First-principles data

1. Si<sub>4</sub>C<sub>2</sub>SnGe (Pm, #6): DFT-PBEsol (remark: doubtful: the gap is so narrow that the bands may be crossed or inverted) calculated energy band gap 0.03 eV
2. NaZnSb (P4/nmm, #129): CHGNet 0.3.0 (machine-learned potential) mean atomic volume 25.5 Å³ per atom; vs experiment: volume = 24.61 Å³/atom (diffraction)
3. SnGe2 (P3m1), neutral Sn vacancy (site 2 of 2), 24-atom cell: DFT-PBE near-Fermi-level density of states (DOS, window half-width ≈ 0.4 eV) 0.286 states/eV per atom
4. α-quartz SiO2 (P3221), (0001) surface, 9.1 Å film: DFT-PBEsol EA 4.69 eV; vs experiment: SiO2 (phase not stated): electron affinity = 0.9 eV
5. Co, (0001)-oriented film, roughly 12 Å in thickness, outermost Co sites occupied by Pd: PW91 work function φ 5.05 eV
6. Sn<sub>2</sub>SSe (Pmc2<sub>1</sub>, #26): rev-vdW-DF2 mean atomic volume 26.1 Å³ per atom
7. Li<sub>2</sub>AuP (P6<sub>3</sub>/mmc, #194): DFT-PBE softest optical mode frequency at q = 0 (negative if unstable) 30.85 cm-1
8. SnSi<sub>2</sub>Ge<sub>3</sub> (Imm2, #44): SevenNet-0 (machine-learned potential) bulk elastic modulus 56 GPa
9. CsRbCd2Br6 (Fm-3m): HSE06@PBE calculated energy band gap 1.80 eV
10. rock-salt InP: DFT (LDA) (remark: doubtful) near-Fermi-level density of states (DOS, window half-width ≈ 0.4 eV) 0.504 states/eV per atom
11. WTe<sub>2</sub>, 2D sheet: HSE06+D3(BJ)-ATM calculated energy band gap 1.66 eV
12. α-GeTe(11-20) slab, thickness t = 8.4 Å: DFT-PBE ionization energy 4.75 eV
13. YInO3 (R3c), Ce substituting for In, 12.5% Ce: DFT-PBEsol a 5.674 Å, c-axis lattice parameter 14.83 Å, average bond length at the dopant site (6 nearest neighbors) 2.301 Å, per-atom volume change ΔV/V<sub>0</sub> 2.040 %
14. anatase-type ZrO<sub>2</sub>(100) slab, thickness t = 6.0 Å: rigid-ion Morse (force field) surface energy 2.07 J/m2; vs experiment: ZrO2 (monoclinic, P21/c): mean surface energy = 1.9 J/m² (surface enthalpy, derived from calorimetric data)
15. Fe<sub>2</sub>Co<sub>3</sub>Cu<sub>3</sub> (P4mm, #99), substitutional zinc on the copper site (ZnCu) (next to 4 Co, 4 Cu and 4 Fe), dopant: Zn, 8.33%: DFT (r2SCAN) near-Fermi-level density of states (DOS, window half-width ≈ 0.4 eV) 0.670 states/eV per atom, spin polarization ratio near the Fermi energy -60.71 %, total magnetic moment per cell 43.91 μ_B, largest atomic spin magnetic moment 2.933 μ_B
16. MgZnSe<sub>2</sub> (P3m1, #156): DFT-PBEsol formation energy from the elements -0.92 eV atom⁻¹
17. Mg<sub>8</sub>SiGe<sub>3</sub> (Pm-3m, #221): PET-OMat-S (machine-learned potential) arithmetic mean of the Voigt and Reuss shear moduli 40.31 GPa, Young's modulus (Voigt–Reuss–Hill average) 97.52 GPa, largest normal-mode wavenumber at the simulation cell's Brillouin-zone center 314.7 cm-1, energy of mixing ΔE<sub>mix</sub> (reference states: Mg<sub>2</sub>Si and Mg<sub>2</sub>Ge, both in space group Fm-3m) -0.47 meV/atom, ν<sub>VRH</sub> 0.209, polycrystalline P-wave velocity 6.266 km/s
18. ZrSn<sub>2</sub>GeO<sub>8</sub> (I-4, #82): revPBE formation energy from the elements -1.87 eV atom⁻¹
19. CaCu5-type LaNi<sub>5</sub>: SCAN near-Fermi-level density of states (DOS, window half-width ≈ 0.4 eV) 0.794 states/eV per atom, spin polarization ratio near the Fermi energy -50.24 %, largest atomic spin magnetic moment 0.454 μ_B
20. ZrMoS<sub>4</sub> (P3m1, #156): PBE+D3(BJ) a 6.672 Å, c-axis lattice parameter 12.03 Å
21. Mg<sub>2</sub>ZnSi<sub>3</sub>N<sub>6</sub> (Cm, #8): PET-OMAD-S+D3(BJ) (machine-learned potential) formation energy from the elements -0.94 eV atom⁻¹
22. altaite (PbTe), (110) surface, thickness t = 9.1 Å: DFT-PBE (remark: doubtful: it includes the strain energy of another functional's geometry) surface energy 0.27 J/m2
23. Nb (Im-3m): optB88-vdW near-Fermi-level density of states (DOS, window half-width ≈ 0.2 eV) 1.517 states/eV per atom, avg. Fermi velocity v<sub>F</sub> 5.615 10⁵ m/s
24. SiC(11-20) slab (R3m, #160), thickness t = 6.2 Å: revPBE work function φ 4.64 eV; vs experiment: SiC (phase not stated): work function = 3.5 eV (thermionic emission)